Computed values

Crystal & Space group & System & Method & Calculated energy band gap [eV] & experiment \\
\hline
NaCa3Bi2H & Immm & (100) surface, 4.6 Å film & HISS+SOC & 1.24 & - \\
Rh (elemental rhodium) & R-3m & (0001)-oriented surface, 13.1 Å thick & r²SCAN & 0.00 & bulk Rh (Fm-3m): band gap 0 eV (a metal, no gap) \\
Sc3PTe & P21/m & - & TM & 0.00 & - \\
(11-20) AuBaGe surface & P-6m2 & 6.7 Å thick & HSE & 0.00 & - \\